Computed values

Hf$_{2}$ZrGa$_{3}$ (space group Cmmm), under biaxial strain of +1.5% in the (001) plane
functional: GGA-PBEsol
remark: without LO-TO splitting
top zone-centre optical mode: 218 cm⁻¹

MgCu$_{2}$SiSe$_{4}$ (space group Pmn2$_{1}$), +2.4% [010] uniaxial strain, lateral dimensions fixed
functional: GGA-PBEsol
remark: without LO-TO splitting
top zone-centre optical mode: 397 cm⁻¹

InAl$_{4}$Sb$_{4}$As (space group R3m)
functional: HSE
remark: without LO-TO splitting
top zone-centre optical mode: 359 cm⁻¹

Zr$_{3}$P$_{4}$ (space group I-43d)
functional: HSE
remark: without LO-TO splitting
top zone-centre optical mode: 340 cm⁻¹

TiNbGa$_{6}$ (space group P4/mmm)
functional: SevenNet-0 (machine-learned potential)
remark: without LO-TO splitting
top zone-centre optical mode: 246 cm⁻¹

Cu2HgGeTeSSe2 (space group P1)
functional: PET-OMAD-S (machine-learned potential)
remark: without LO-TO splitting
top zone-centre optical mode: 316 cm⁻¹

BWO (space group Aea2), under uniaxial strain of -0.75% in the [010] direction
functional: r²SCAN
remark: without LO-TO splitting
top zone-centre optical mode: 989 cm⁻¹
expt.: unstrained Bi2WO6 (orthorhombic Aurivillius, Pca21): highest zone-centre phonon 816 cm⁻¹ (powder, 300 K, Raman)

InAgSSe (space group R-3m)
functional: GGA-PBEsol
remark: without LO-TO splitting
top zone-centre optical mode: 262 cm⁻¹

YHf$_{2}$Al$_{6}$ (space group P6/mmm)
functional: HSE
remark: without LO-TO splitting
top zone-centre optical mode: 433 cm⁻¹

Pd$_{4}$PtAg$_{4}$ (space group I4/mmm), +2% [001] uniaxial strain, lateral dimensions fixed
functional: GGA-PBEsol
remark: without LO-TO splitting
top zone-centre optical mode: 178 cm⁻¹

lithium aluminum ditelluride (space group P-3m1)
functional: GGA-PBEsol
remark: without LO-TO splitting
top zone-centre optical mode: 346 cm⁻¹

Ti$_{3}$Fe$_{2}$Ga (space group P4/mmm)
functional: GGA-PBEsol
remark: without LO-TO splitting
top zone-centre optical mode: 341 cm⁻¹

ZrMo$_{2}$CN$_{2}$ (space group Imm2)
functional: GGA-PBEsol
remark: without LO-TO splitting
top zone-centre optical mode: 671 cm⁻¹

Ir$_{7}$Al (space group Fm-3m)
functional: GGA-PBEsol
remark: without LO-TO splitting
top zone-centre optical mode: 269 cm⁻¹

Al$_{3}$Ga$_{2}$PAs$_{4}$ (space group Imm2), at 0.5 GPa
functional: GFN1-xTB (tight binding)
remark: without LO-TO splitting
top zone-centre optical mode: 387 cm⁻¹

AgAlSSe (space group I2$_{1}$2$_{1}$2$_{1}$)
functional: PET-MAD-S 1.6 (machine-learned potential)
remark: without LO-TO splitting
top zone-centre optical mode: 419 cm⁻¹

SnSi$_{3}$ (space group P3m1), under uniaxial strain of -2% in the [0001] direction
functional: r²SCAN
remark: without LO-TO splitting
top zone-centre optical mode: 482 cm⁻¹

Ag2In3 (space group P-3m1)
functional: HSE
remark: without LO-TO splitting
top zone-centre optical mode: 133 cm⁻¹

Cu2HgSnS4 (space group I-42m), -2.4% uniaxial strain along [100]
functional: GGA-PBEsol
remark: without LO-TO splitting
top zone-centre optical mode: 338 cm⁻¹

Sc2ZnIn (space group P4/mmm)
functional: DFT-LDA
remark: without LO-TO splitting
top zone-centre optical mode: 234 cm⁻¹

MoRh$_{2}$Zn (space group P4/mmm)
functional: GGA-PBEsol
remark: without LO-TO splitting
top zone-centre optical mode: 249 cm⁻¹

K$_{2}$Sn$_{2}$PSb (space group P3m1), lattice parameters set to Rb$_{2}$Sn$_{2}$PSb values
functional: HSE
remark: without LO-TO splitting
top zone-centre optical mode: 269 cm⁻¹

orthorhombic bismuth metasilicate (space group Cmc2$_{1}$), +3.6% shear, axes [001] and [010]
functional: GGA-PBEsol
remark: without LO-TO splitting
top zone-centre optical mode: 1010 cm⁻¹

Ca$_{2}$MoO$_{5}$ (space group C2), at 6 GPa
functional: GGA-PBEsol
remark: without LO-TO splitting
top zone-centre optical mode: 813 cm⁻¹